DFT results

Calculations on AlCoMo6 in Pm-3, no. 200 with EAM (force field) yield a volume of 15.9 Å³/atom. Calculations on ordered AlSb0.4As0.6 in Cm, no. 8 with PET-MAD-S 1.6 (machine-learned potential) yield a volume of 25.4 Å³/atom. Calculations on Li4Mg8Ga3Ag in Pm-3m with revTPSS yield a volume of 18.0 Å³/atom. Calculations on Hf3S4Se2 in Cm, no. 8 with MACE-MPA-0+D3(BJ) (machine-learned potential) yield a volume of 22.3 Å³/atom. Calculations on TaTe4 in P4/mcc, no. 124 with DFT (PBE) yield a volume of 30.2 Å³/atom. Experiment gives TaTe4 (P4cc) a volume of 28.89 Å³/atom (diffraction). With DFT (PBEsol), we obtain for GaAgTe2 in I-42d, no. 122 a volume of 29.8 Å³/atom. When it is measured, the volume is 29.51 Å³/atom (diffraction). Calculations on rutile SnO2 in P42/mnm with DFT (PBEsol) yield a volume of 12.2 Å³/atom. Experiment gives SnO2 (P42/mnm) a volume of 11.91 Å³/atom (diffraction). Calculations on tetragonal WO3 in P4/nmm, no. 129 with r2SCAN meta-GGA yield a volume of 14.0 Å³/atom. Measurements on it find a volume of 13.83 Å³/atom (diffraction). Calculations on PbK2PCl in Cmmm, no. 65 with r2SCAN meta-GGA yield a volume of 33.4 Å³/atom. Calculations on LaFeSi in P4/nmm with r2SCAN meta-GGA yield a volume of 20.1 Å³/atom. With PET-MAD-S 1.6+D3(BJ) (machine-learned potential), we obtain for Al4GeO8 in C2/m, no. 12 a volume of 9.8 Å³/atom. Calculations on ordered Sc0.6Al0.4N in C2/m, no. 12 with r2SCAN meta-GGA yield a volume of 10.3 Å³/atom. With PET-OMat-S+D3(BJ) (machine-learned potential), we obtain for In4NP2As in R3m, no. 160 a volume of 23.7 Å³/atom. Calculations on ordered Cd0.25Hg0.5Zn0.25S0.5Se0.5 in Pmm2, no. 25 with r2SCAN meta-GGA yield a volume of 25.8 Å³/atom. Calculations on AuK5Sb2 in R-3m, no. 166 with PET-OMat-S (machine-learned potential) yield a volume of 38.0 Å³/atom. Calculations on Sn3Ag5PdCo3 in P3m1, no. 156 with MACE-MPA-0 (machine-learned potential) yield a volume of 17.0 Å³/atom.